Computed values

Within r2SCAN meta-GGA, Cd2SnO4 (Pbam) is found to have a formation energy of -1.55 eV per atom. the Pd₂ScMg₂(101̄0) surface (P3̄m1, No. 164) (d_slab = 11.7 Å) was studied in r2SCAN meta-GGA, where its work function equals 3.85 eV. Cadmium incorporated on the zinc sublattice (Cd(Zn)) in InZnSc₆ (P4/mmm, No. 123) (substitution level 1/4) was studied in r2SCAN meta-GGA, where its density of states within about 0.4 eV of the Fermi level equals 1.335 states/eV per atom. Within MS0, Cu₄Sc₂Y₂O₄Te₃Se (I4mm, No. 107) (remark: doubtful: it includes the strain energy of another functional's geometry) is found to have a formation energy of -1.90 eV per atom. Within r2SCAN meta-GGA, sulfur incorporated on the selenium sublattice (S(Se)) in NiAs-type TiSe (P6₃/mmc, No. 194) (substitution level 1/18) is found to have a lattice constant a of 3.423 Å, a lattice constant c of 6.719 Å, a mean distance from the doped site to its 6 nearest neighbours of 2.481 Å and a change in volume per atom of -0.641 %. The (0001) surface of Ag2Cu3 (R-3m) (10.7 Å film) was studied in r2SCAN meta-GGA, where its calculated band gap equals 0.00 eV. When undoped PbBiO2Cl (alloy, I4/mmm) is measured, the band gap is 2.55 eV (optical absorption edge). Ge substituting for Bi in PbBiO2Cl (P21/m) (1 in 8) was studied in HISS, where its calculated widest gap near the Fermi level equals 2.591 eV, its calculated gap between filled and empty levels equals 2.591 eV, its net spin moment of the cell equals 1 μB and its largest spin moment on one atom equals 0.199 μB. A neutral Ti vacancy (site 1 of 3) in Ti3GeO8 (P2) (24-atom cell) was studied in rMS-RPBEl, where its net spin moment of the cell equals 4 μB and its largest spin moment on one atom equals 0.659 μB.